* orthorhombic BaHfCr₂O₇ in Imma, orthorhombic: DFT (r2SCAN) density ρ 6.727 g/cm3, mean nearest-neighbour distance 1.981 Å, a-axis length 6.762 Å, unit-cell parameter b 7.317 Å, lattice parameter c 10.61 Å, mean bond length between the Cr site and its 6 nearest neighbours 1.960 Å
* monoclinic LuScGa₆N₈ in C2/m, monoclinic: DFT (r2SCAN) density ρ 7.552 g/cm3, mean nearest-neighbour distance 2.058 Å, a-axis length 9.472 Å, unit-cell parameter b 4.446 Å, lattice parameter c 8.862 Å, lattice angle β of the conventional cell 117.9 degrees
* rhombohedral ordered GaSe₀.₅S₀.₅ in R3m, rhombohedral: PBE+D3(BJ) density ρ 4.551 g/cm3, mean nearest-neighbour distance 2.409 Å, a-axis length 3.681 Å, lattice parameter c 23.36 Å, mean bond length between the Ga site and its 4 nearest neighbours 2.419 Å
* tetragonal HfWFe₂ in P4/mmm, tetragonal: DFT-PBEsol density ρ 14.05 g/cm3, mean nearest-neighbour distance 2.595 Å, a-axis length 3.004 Å, lattice parameter c 6.206 Å, mean bond length between the Fe site and its 14 nearest neighbours 2.806 Å
* monoclinic HfWO₄ in Pc, monoclinic: DFT-PBE density ρ 10.11 g/cm3, mean nearest-neighbour distance 1.994 Å, a-axis length 5.211 Å, unit-cell parameter b 4.930 Å, lattice parameter c 5.519 Å, lattice angle β of the conventional cell 99.00 degrees
* Sc2AlN3 in P-3m1: DFT-PBE density ρ 4.183 g/cm3, mean nearest-neighbour distance 2.174 Å, a-axis length 3.105 Å, lattice parameter c 7.554 Å, mean bond length between the Al site and its 6 nearest neighbours 2.121 Å
* orthorhombic tantala in Pbam, orthorhombic: DFT (LDA) density ρ 6.404 g/cm3, mean nearest-neighbour distance 1.842 Å, a-axis length 5.606 Å, unit-cell parameter b 11.64 Å, lattice parameter c 3.511 Å, shortest interatomic distance involving Ta 1.801 Å [measured: Ta2O5 (phase not stated): density = 8.2 g/cm³ (printed as specific gravity)]
* rhombohedral Li₄AgCuBi₂ in R3m, rhombohedral: DFT-PBE density ρ 6.827 g/cm3, mean nearest-neighbour distance 2.845 Å, a-axis length 4.735 Å, lattice parameter c 23.19 Å, mean bond length between the Bi site and its 14 nearest neighbours 3.094 Å
* trigonal divanadium carbide in P-3m1, trigonal: DFT-PBEsol density ρ 5.954 g/cm3, mean nearest-neighbour distance 2.006 Å, a-axis length 2.861 Å, lattice parameter c 4.480 Å, mean bond length between the V site and its 3 nearest neighbours 2.006 Å [measured: density = 5.75 g/cm³ (Mo2C type, x-ray), a = 2.9, c = 4.587 Å (Mo2C type)]
* orthorhombic BAlNSb in Pmc2₁, orthorhombic: DFT-PBEsol density ρ 4.211 g/cm3, mean nearest-neighbour distance 1.858 Å, a-axis length 3.470 Å, unit-cell parameter b 8.322 Å, lattice parameter c 4.740 Å, mean bond length between the Sb site and its 2 nearest neighbours 2.470 Å
* tetragonal Cu₂TlSe₂ in I4/mmm, tetragonal: DFT-PBEsol density ρ 8.045 g/cm3, mean nearest-neighbour distance 2.618 Å, a-axis length 3.782 Å, lattice parameter c 14.13 Å, mean bond length between the Cu site and its 4 nearest neighbours 2.439 Å [measured: a = 3.857, c = 14.041 Å (300 K, powder X-ray diffraction)]
* trigonal WNbS₃Se in P3m1, trigonal: PBE+D3(BJ) density ρ 6.720 g/cm3, mean nearest-neighbour distance 2.457 Å, a-axis length 3.260 Å, lattice parameter c 12.13 Å, mean bond length between the Nb site and its 6 nearest neighbours 2.457 Å
* body-centered cubic nickel: DFT-PBE density ρ 8.889 g/cm3, mean nearest-neighbour distance 2.424 Å, a-axis length 2.799 Å, mean bond length between the Ni site and its 8 nearest neighbours 2.424 Å [measured: Ni (bcc, Im-3m): a = 2.82 Å (film, for GaAs(001), epitaxial on GaAs(001), grown at 170 K); Ni (fcc, Fm-3m): density = 8.9 g/cm³ (298 K)]
* 2H-zinc sulphide: DFT-PBEsol density ρ 4.206 g/cm3, mean nearest-neighbour distance 2.319 Å, a-axis length 3.783 Å, lattice parameter c 6.208 Å, mean bond length between the Zn site and its 4 nearest neighbours 2.320 Å [measured: density = 4.09 g/cm³ (wurtzite 2H, X-ray density), a = 3.814, c = 6.258 Å (hexagonal)]
* WSe3 in P6/mmm: PBE+D3(BJ) density ρ 5.464 g/cm3, mean nearest-neighbour distance 2.459 Å, a-axis length 9.514 Å, lattice parameter c 4.893 Å, shortest interatomic distance involving W 2.447 Å
* GeO2 in P42/nmc: PBE+D3(BJ) density ρ 4.900 g/cm3, mean nearest-neighbour distance 1.800 Å, a-axis length 3.058 Å, mean bond length between the O site and its 2 nearest neighbours 1.800 Å [measured: GeO2 (α, tetragonal, P42/mnm): density = 6.239 g/cm³ (293 K)]
* MnSe in Fm-3m: DFT-PBEsol (remark: not the ground state) density ρ 6.200 g/cm3, mean nearest-neighbour distance 2.617 Å, a-axis length 5.235 Å, mean bond length between the Mn site and its 6 nearest neighbours 2.617 Å [measured: density = 5.59 g/cm³ (cubic, 288 K), a = 5.45 Å (α, cF8)]
* orthorhombic Cd₂HgS₂Se in Imm2, orthorhombic: DFT-PBE density ρ 5.700 g/cm3, mean nearest-neighbour distance 2.599 Å, a-axis length 4.277 Å, unit-cell parameter b 4.280 Å, lattice parameter c 18.09 Å, mean bond length between the Hg site and its 4 nearest neighbours 2.649 Å
* hexagonal ordered CuSe₀.₅Te₀.₅ in P-6m2, hexagonal: DFT-PBEsol density ρ 7.672 g/cm3, mean nearest-neighbour distance 2.587 Å, a-axis length 3.996 Å, lattice parameter c 5.223 Å, mean bond length between the Cu site and its 7 nearest neighbours 2.633 Å
* rhombohedral MgSnBi₂ in R3m, rhombohedral: DFT-PBEsol density ρ 7.594 g/cm3, mean nearest-neighbour distance 3.062 Å, a-axis length 4.610 Å, lattice parameter c 20.00 Å, mean bond length between the Mg site and its 4 nearest neighbours 3.063 Å
* Na2CsScF6 in I4/m: DFT (r2SCAN) density ρ 3.038 g/cm3, mean nearest-neighbour distance 2.200 Å, a-axis length 6.319 Å, lattice parameter c 9.250 Å, mean bond length between the Na site and its 4 nearest neighbours 2.649 Å
* spinel cobalt ferrite in Fd-3m, cubic: DFT-PBE density ρ 5.392 g/cm3, mean nearest-neighbour distance 1.925 Å, a-axis length 8.330 Å, mean bond length between the Co site and its 4 nearest neighbours 1.879 Å [measured: density = 5.29 g/cm³ (spinel, X-ray density), a = 8.38 Å (spinel, 298 K)]
* monoclinic SnHg₃Se₃Te in Pm, monoclinic: rev-vdW-DF2 density ρ 7.630 g/cm3, mean nearest-neighbour distance 2.715 Å, a-axis length 4.876 Å, unit-cell parameter b 4.459 Å, lattice parameter c 10.86 Å, lattice angle β of the conventional cell 90.24 degrees
* hexagonal W₆ZnSiSe₆ in P-6, hexagonal: DFT-PBE density ρ 10.11 g/cm3, mean nearest-neighbour distance 2.677 Å, a-axis length 8.299 Å, lattice parameter c 4.600 Å, mean bond length between the Zn site and its 12 nearest neighbours 3.209 Å